DFT results

Q: What does HSEsol give for DyPdBi (F-43m) (remark: not the ground state)?
A: The volume is 24.0 Å³ per atom.

Task: estimate the r²SCAN result for CaO₆RuSr₂ (#87).
Answer: volume 13.5 Å³ per atom

Task: estimate the GGA-PBEsol result for AuNi2In (F222).
Answer: volume 14.2 Å³ per atom

Task: estimate the BEEF-vdW result for T′-La2CuO4 (I4/mmm).
Answer: volume 14.8 Å³ per atom
In the lab, La2CuO4 (Cmce) shows a volume of 13.63 Å³/atom (diffraction).

Q: What does r²SCAN give for Al3PSb2 (I-4m2) (+0.5% biaxial strain in the (110) plane)?
A: The volume is 26.4 Å³ per atom.

Task: estimate the rVV10 result for HfSe₃ (#11).
Answer: volume 24.4 Å³ per atom

Q: What does MS-B86bl give for InLiNiRh (#216)?
A: The volume is 14.1 Å³ per atom.

Task: estimate the SevenNet-0 (machine-learned potential) result for N₃Ti₂Y (#139) (at 1.5 GPa).
Answer: volume 11.3 Å³ per atom

Task: estimate the r2SCAN+rVV10 result for In2AlBAs4 (Amm2).
Answer: volume 22.8 Å³ per atom

Q: What does GGA-PBEsol give for AgCuMgSnTe₄ (#82)?
A: The volume is 30.9 Å³ per atom.

Q: What does PET-OMAD-S+D3(BJ) (machine-learned potential) give for C2HgN2S2 (C2/m) (at 0.5 GPa)?
A: The volume is 17.6 Å³ per atom.
In experiments on C2HgN2S2 (C2/m) at ambient pressure, the volume is 20.12 Å³/atom (diffraction).

Q: What does GGA-PBEsol give for GaNbNi₂ (#71)?
A: The volume is 12.9 Å³ per atom.

Task: estimate the r²SCAN result for InNi₃Sn₂ (#155).
Answer: volume 17.1 Å³ per atom

Q: What does r²SCAN give for MgGe2O5 (Cmcm)?
A: The volume is 10.6 Å³ per atom.

Task: estimate the HSE result for KAg2YCl6 (R-3).
Answer: volume 30.9 Å³ per atom

Task: estimate the r²SCAN result for Au₂Pt (#164).
Answer: volume 16.7 Å³ per atom

Task: estimate the SOGGA result for In4AlAsSb4 (R3m).
Answer: volume 31.9 Å³ per atom

Task: estimate the MS0 result for Al₂LiNi (#225).
Answer: volume 12.4 Å³ per atom

Task: estimate the r²SCAN result for rhombohedral Sb (R-3m).
Answer: volume 31.6 Å³ per atom
When Sb (R-3m) is measured, the volume is 30.20 Å³/atom (diffraction).

Task: estimate the HSE result for Ce₂GeMn₂Si (#99).
Answer: volume 18.6 Å³ per atom

Task: estimate the r²SCAN result for HfSiO4 (I41/amd) (+1% uniaxial strain along [001]).
Answer: volume 10.8 Å³ per atom
Experimentally, unstrained HfSiO4 (I41/amd) has a volume of 10.73 Å³/atom (diffraction).

Task: estimate the AM05 result for AuGaMg₄ (#97).
Answer: volume 19.9 Å³ per atom

Task: estimate the GGA-PBEsol result for GaIn₃P₄ (#160).
Answer: volume 24.1 Å³ per atom

Task: estimate the LDA result for AsPSn₂ (#160).
Answer: volume 30.0 Å³ per atom